crystal  space group  system  functional  remark  result  lab value
ordered Ge₀.₂₅Si₀.₇₅O₂  Immm  ε_biax = +0.75% in the (001) plane  rigid-ion Morse (force field)  -  energy relative to the unstrained cell 1.967 meV/atom; mean in-plane stress, positive in tension 4.844 GPa  -
ordered Cd₀.₅Mg₀.₅Cl₂  -  two-dimensional crystal, under an in-plane biaxial strain of +1.6%  RPBE  -  electron affinity 3.9 eV  -
Ti₄Si₃C  Fmmm  -  GGA-PBEsol  -  density of states within about 0.2 eV of the Fermi level 0.552 states/eV per atom  -
ordered Sn₀.₂₅Ge₀.₂₅Si₀.₅O₂  C2  (001) in-plane biaxial strain of +3%, no out-of-plane cell relaxation  GGA-PBEsol  doubtful: it includes the strain energy of another functional's geometry  energy relative to the unstrained cell 6.917 meV/atom  -
InLiO  C2/m  pressurized to 8 GPa  r2SCAN meta-GGA  -  volume 15 Å³/atom  -
barium carbonate  R3m  -  GGA-PBE  -  lowest optical phonon at the zone centre (negative if imaginary) 125.6 cm⁻¹  -
ordered Ta₀.₅Nb₀.₅As₀.₅P₀.₅  Imm2  -  GGA-PBE  -  lattice constant a 3.375 Å; lattice constant b 3.432 Å; lattice constant c 11.58 Å; density 9.398 g/cm³; mean distance to the nearest neighbour 2.562 Å; shortest distance from Ta to its first shell of neighbours 2.570 Å  -
ordered ZnS₀.₅Se₀.₅  P3m1  (0001) in-plane biaxial strain of -4.5%, no out-of-plane cell relaxation  GGA-PBEsol  -  hole mass (harmonic mean over directions) 0.363 m_e; energy relative to the unstrained cell 50.43 meV/atom; mean in-plane stress, positive in tension -9.238 GPa  -
Cd₂ZnF₆  P-3m1  -  WC  -  calculated smallest direct gap 3.381 eV  -
Mn₂Zn₂N  Cmmm  -  DFT-LDA  not the ground state  density of states within about 0.2 eV of the Fermi level 0.873 states/eV per atom; spin polarisation near the Fermi level -37.82 %; largest spin moment on one atom 1.294 μB  -
2H graphite (carbon)  -  ε_biax = +1% in the (0001) plane  DFT-LDA  -  volume 9 Å³/atom  unstrained C (P63/mmc): volume = 8.82 Å³/atom (diffraction)
kesterite-type Cu₂ZnGeTe₄  -  -  DFT-LDA  -  volume 26 Å³/atom  -